Calculated properties

## Mo$_{3}$NbS$_{8}$ (space group Pmm2, no. 25)
r²SCAN+D3(BJ) results
atomic volume: 18.2 Å³ per atom

## AlInO$_{3}$ (space group R3m, no. 160)
r2SCAN meta-GGA results
remark: doubtful
m$_{h}$* (harmonic average over directions): 1.549 m_e

## BO$_{3}$Sb (space group P2$_{1}$/m, no. 11)
DFT (PBE) results
mean distance between the antimony site and the 12 closest atoms: 2.935 Å

## Mg3SiO5 (space group R3m)
SevenNet-l3i5 (machine-learned potential) results
ΔE$_{f}$: -2.61 eV atom⁻¹

## C$_{3}$Ge$_{2}$Mo$_{3}$Sn$_{2}$ (space group P3m1, no. 156)
rev-vdW-DF2 results
calculated density: 6.674 g/cm3
mean nearest-neighbour distance: 2.235 Å
lattice parameter along the a axis: 3.341 Å
unit-cell edge length c: 18.19 Å
first-shell ⟨d⟩ at the Mo site: 2.017 Å

## CN$_{2}$Nb$_{6}$ (space group P312, no. 149)
PET-MAD-S 1.6 (machine-learned potential) results
atomic volume: 13.7 Å³ per atom

## GeHfSi$_{2}$Te$_{8}$ (space group P3m1, no. 156)
r2SCAN meta-GGA results
ΔE$_{f}$: 0.30 eV atom⁻¹

## Ag$_{3}$Sb (space group Pm$\bar{3}$m, no. 221)
optB88-vdW results
calculated E$_{g}$: 0.00 eV
observed: Ag3Sb (phase not stated): band gap = 0 eV (metallic, no gap)

## ordered BaZr$_{0.5}$Ti$_{0.5}$O$_{3}$ (space group Amm2, no. 38)
revPBE results
ΔE$_{f}$: -3.19 eV atom⁻¹

## hexagonal diamond Si (space group P63/mmc)
PET-OMat-S (machine-learned potential) results
atomic volume: 20.4 Å³ per atom
observed: Si (Fd-3m): volume = 20.02 Å³/atom (298 K, diffraction)

## LiCrVO5 (space group Pmn21)
r2SCAN meta-GGA results
magnetic moment per atom: 0.25 μB/atom

## N$_{2}$TaZr (space group P$\bar{3}$m1, no. 164)
DFT (PBE) results
elastic Debye temperature θ$_{D}$: 595.3 K